Computed values

| Compound | Symmetry | System | Method | Remark | Result | measured |
|---|---|---|---|---|---|---|
| ordered Sr0.5Ca0.5Te3 | P-4, tetragonal | - | PBEsol | doubtful | εs 52.7 | - |
| NbVRuC | P-6m2, hexagonal | - | HSEsol | - | atomic volume 12.1 Å³/atom | - |
| LaRhCo2 | R-3m, rhombohedral | - | PBEsol | - | E_form -0.11 eV per atom | - |
| iron monoboride | P-6m2, hexagonal | +2.25% biaxial strain parallel to (11-20), zero out-of-plane strain | r2SCAN | - | calculated bandgap energy 0.00 eV | unstrained FeB (Pnma): band gap 0 eV (a metal, no gap) |
| W2Ni | Cmmm, orthorhombic | - | MACE-MPA-0 (machine-learned potential) | - | atomic volume 14.3 Å³/atom | - |
| Ba2ZrSnN4 | I-4 | - | M06-HF | - | calculated direct band gap 8.348 eV | - |
| ordered Na1.5Li0.5Te | P-4m2, tetragonal | - | BEEF-vdW | - | average electron effective mass 0.23 m_0 | - |
| TiPd2Sn | I4/mmm, tetragonal | - | r2SCAN | - | bulk modulus B 161 GPa | - |
| Rh3Pt | Cmmm | - | rev-vdW-DF2 | - | average DOS within approximately ±0.2 eV of the Fermi level 1.578 states/eV per atom; mean Fermi speed 3.977 10⁵ m/s; total-energy difference E − E_I4/mmm 13.26 meV per atom | - |
| ZrPt2Se3Te3 | P3m1, trigonal | - | rVV10 | - | single-crystal elastic constant C33 45.12 GPa; single-crystal elastic constant C44 22.72 GPa; Poisson's ratio from the Hill-averaged bulk and shear moduli 0.255 | - |
| YLu3Zr2P6 | Amm2, orthorhombic | (010)-plane biaxial strain: +1.5% | LDA (VWN) | - | average DOS within approximately ±0.4 eV of the Fermi level 0.284 states/eV per atom | - |
| CeHCl2 | P63/mmc, hexagonal | - | LDA+U+SOC | doubtful: the run may have ended in a false, metastable or unconverged electronic or spin state | net magnetic moment μ 0.00 Bohr magnetons per atom | - |
| WMoGa | I4mm, tetragonal | - | PBEsol | - | electron-phonon resistivity at 300 K 60.0 μΩ cm | - |
| TiIrPtNi | Pmmm | - | r2SCAN | - | E_form -0.75 eV per atom | - |
| RbScTe2 | P63/mmc, hexagonal | - | PBEsol | - | calculated direct band gap 1.296 eV | - |
| super-Cmcm indium monoantimonide | - | - | HSE06 | - | atomic volume 28.0 Å³/atom | InSb (F-43m): volume 34.12 Å³/atom (diffraction) |
| Li2TlAsI6 | R-3 | -1% uniaxial strain along [0001] | PBEsol | without LO-TO splitting | maximum zone-center phonon frequency (no LO-TO splitting) 249 cm^-1 | - |
| MoRhCu2 | P4/mmm, tetragonal | with the lattice vectors of TiRhCu2 | r2SCAN | - | basal-plane ρλ 5.439 10⁻¹⁶ Ω m²; c-axis resistivity–mean free path product 9.990 10⁻¹⁶ Ω m² | - |
| Cd6ZnSe3Te4 | R3m, rhombohedral | - | PBEsol | - | bulk modulus B 46 GPa | - |
| Sr4SnSe5 | R-3m, rhombohedral | - | PBEsol | - | harmonic mean of the directional hole effective masses 2.296 m_0; VRH shear modulus G 28.46 GPa; aggregate Young's modulus Y (VRH) 71.06 GPa; single-crystal elastic constant C11 82.01 GPa; single-crystal elastic constant C12 23.89 GPa | - |
| Cs2AgScBr6 | Fm-3m | - | r2SCAN | - | wavenumber of the lowest-lying optical phonon at the Brillouin zone centre (negative if imaginary) 22.71 cm^-1 | - |
| OsSbS | P21/c | on the lattice of FeSbS | mTASK | - | calculated direct band gap 1.962 eV | unstrained OsSbS (P21/c): band gap 1.2 eV (thermal gap, from data above 700 K, resistivity vs temperature) |
| RhCu3Ag | Cm, monoclinic | - | PBEsol | - | average DOS within approximately ±0.4 eV of the Fermi level 0.654 states/eV per atom; VRH shear modulus G 48.72 GPa; aggregate Young's modulus Y (VRH) 133.6 GPa; max. Γ phonon freq. (computed cell) 224.9 cm^-1; formation energy referenced to the I4/m phases of RhCu4 and RhAg4 55.13 meV per atom; Poisson's ratio from the Hill-averaged bulk and shear moduli 0.371 | - |
| YCu2Zn3 | P6/mmm | - | SOGGA | - | average DOS within approximately ±0.2 eV of the Fermi level 0.461 states/eV per atom | - |